Computed values

According to revTPSS, CaFeOS (Cmc2<sub>1</sub>, no. 36) (at 2 GPa) has an atomic volume of 16.5 Å³/atom. In the lab, CaFeOS (P63mc) at ambient pressure shows a volume of 17.29 Å³/atom (293 K, diffraction). According to GGA-PBEsol, beta-SrSi2 (I41/amd) (+1.5% biaxial strain in the (001) plane, other dimensions held) has a DOS within ~0.2 eV of E<sub>F</sub> of 0.292 states/eV per atom, an E<sub>strain</sub> of 3.420 meV/atom and a half-trace of the in-plane stress tensor (compression negative) of 1.708 GPa. According to GGA-PBE, RhCo<sub>4</sub>Ni<sub>2</sub> (R3m, no. 160) (+3% biaxial strain in the (0001) plane, other dimensions held) has a DOS within ~0.2 eV of E<sub>F</sub> of 1.315 states/eV per atom, a spin polarisation of the electronic states near the Fermi level of -68.52 %, a largest on-site spin moment of 1.919 μ_B, an E<sub>strain</sub> of 30.86 meV/atom and a half-trace of the in-plane stress tensor (compression negative) of 12.97 GPa. At the GGA-PBE level, cubic perovskite PbMoO3 (Pm-3m) (on the lattice of BaMoO3) shows an average nearest-neighbor distance of 2.201 Å and an average of the 12 shortest interatomic distances from the Pb site of 2.874 Å.